First-principles data

r2SCAN predicts that ordered Hf0.5Ti0.5Cr2 (Pmma) (under uniaxial strain of -3% in the [100] direction) has a maximum distance from Hf to its first-shell neighbors of 3.028 Å and an average lateral strain of 1.056 %. PBEsol gives Ir2UGe2 (I4/mmm) (remark: not the ground state; without LO-TO splitting) a maximum zone-center phonon frequency (no LO-TO splitting) of 299 cm⁻¹. HSE12s gives FeMn (Cmmm) (remark: doubtful: the run may have ended in a false, metastable or unconverged electronic or spin state) a density of electronic states g(E) within roughly 0.2 eV on either side of the Fermi level of 0.291 states/eV per atom, a spin polarization P close to the Fermi level of -29.33 % and a max. atomic spin moment ms of 3.705 Bohr magnetons. EAM (force field) predicts that NiCoZr2 (Amm2) (uniaxial strain ∥ [001]: -3%, transverse dimensions constant) (remark: doubtful: it relaxed to a cell whose proportions differ from the given one's by over 8%) has an E(ε) − E(0) of 11.10 meV per atom and a σ_uniaxial (tensile > 0) of -7.771 GPa. PBEsol predicts that moganite (silicon(IV) oxide) (under uniaxial strain of -3% in the [100] direction) has a CBM effective mass of 0.50 m0. Experiment gives SiO2 (amorphous) an electron mass of 0.5 m_e (film, tunnelling effective mass, thermally grown thin oxide, Fowler-Nordheim tunnelling). r2SCAN+rVV10 gives lithium trisilicate (Li2Si3O7) (Pbcm) (under uniaxial strain of -0.8% in the [100] direction) a mean atomic volume of 11.8 Å^3/atom. As measured, unstrained Li2Si3O7 (Pbcm) has a volume of 11.95 Å³/atom (298 K, diffraction). rVV10 predicts that Sn2WTaS8 (P3m1) has a formation enthalpy of -0.54 eV atom⁻¹. WC gives GaCo5 (Cmmm) (ferromagnetic) a calculated band gap of 0.00 eV. r2SCAN gives AuCu3-type Sn3Y (remark: doubtful) a density of electronic states g(E) within roughly 0.2 eV on either side of the Fermi level of 0.466 states/eV per atom. PBEsol gives Al5CoCu4 (P4/mmm) a formation enthalpy of -0.28 eV atom⁻¹. r2SCAN predicts that Cr3BaO4 (Cmmm) (at the lattice parameters of BaMn3O4) has a net magnetization of 1.48 μB/atom. SevenNet-l3i5 (machine-learned potential) predicts that FeRhMnHf (P4222) has a transverse elastic wave velocity in the polycrystal of 1.749 km s⁻¹ and an elastic Debye temperature θD of 241.1 K.